When Bi2Se2IBr (Pmn2_1, No. 31) is calculated with rev-vdW-DF2, the hole mass (harmonic mean over directions) is 0.869 m_e.

When a neutral Bi-site vacancy in Rb3Bi (P6_3/mmc, No. 194) (simulation box of 24 atoms) is calculated with PBE, the density of states within about 0.4 eV of the Fermi level is 0.288 states/eV per atom.

When a (0 0 1)-oriented surface of B1 SrO (7.8 Å thin film) is calculated with LAK (remark: doubtful: it includes the strain energy of another functional's geometry), the surface energy is 0.65 J/m2.

When a (11-20)-oriented surface of IrAl3 (R-3m, No. 166) (7.2 Å thin film) is calculated with PBEsol, the computed band gap is 0.00 eV.

We ran LDA on a neutral Al-site vacancy in Ga3AlN4 (Cmm2, No. 35) (+1% biaxial strain in the (110) plane, 32-atom supercell) and found that its mean outward shift of the defect site's first shell of neighbours is 0.239 Å and its largest shift of a host atom is 0.256 Å.

When the (110) surface of TaWMo2 (Fm-3m) (4.5 Å film) is calculated with PBEsol, the work function is 4.55 eV.

We ran LDA on a (11-20)-oriented surface of Si5CGe4 (R3m, No. 160) (7.5 Å thin film) and found that its computed band gap is 0.00 eV.

We ran r2SCAN+D3(BJ)-ATM on alpha-LiAlO2 (R-3m, No. 166) and found that its elastic constant C44 is 73.89 GPa.

When Mg2Pr (Fd-3m) is measured, the ordered moment is 2 μB (for Pr, neutron powder diffraction). We ran PBE on cubic Laves phase Mg2Pr and found that its density of states within about 0.4 eV of the Fermi level is 2.303 states/eV per atom, its spin polarisation near the Fermi level is 61.64 % and its largest spin moment on one atom is 2.376 μB.

When a (1 1 0)-oriented surface of BiNbTe4 (Imma, No. 74) (11.4 Å thin film) is calculated with rev-vdW-DF2 (remark: doubtful: it includes the strain energy of another functional's geometry), the surface energy is 0.32 J/m2.

We ran RPBE on a nanosheet of Mo2S3Te (remark: doubtful) and found that its ionization potential is 5.95 eV.

When a neutral Co-site vacancy in 2H-AgCoO2 (simulation box of 32 atoms) is calculated with PBEsol, the net spin moment of the cell is 3 μB and the largest spin moment on one atom is 0.527 μB.

When a neutral H interstitial in Mn5O8 (C2/m) (26-atom cell) is calculated with r2SCAN (remark: doubtful: this method may have relaxed the cell to another structure than the given one), the net spin moment of the cell is 1 μB and the largest spin moment on one atom is 3.806 μB.

We ran PBE+D4 on the (11-20) surface of Zn3SSe2 (P3m1) (4.0 Å film) (remark: doubtful: it includes the strain energy of another functional's geometry) and found that its surface energy is 0.45 J/m2.

When Na2Ag2TeSe (P4mm, No. 99) is calculated with PBEsol, the bulk modulus is 36 GPa.

When the (0001) surface of SnO2 (P3221) (8.4 Å film) is calculated with r2SCAN, the surface energy is 0.59 J/m2.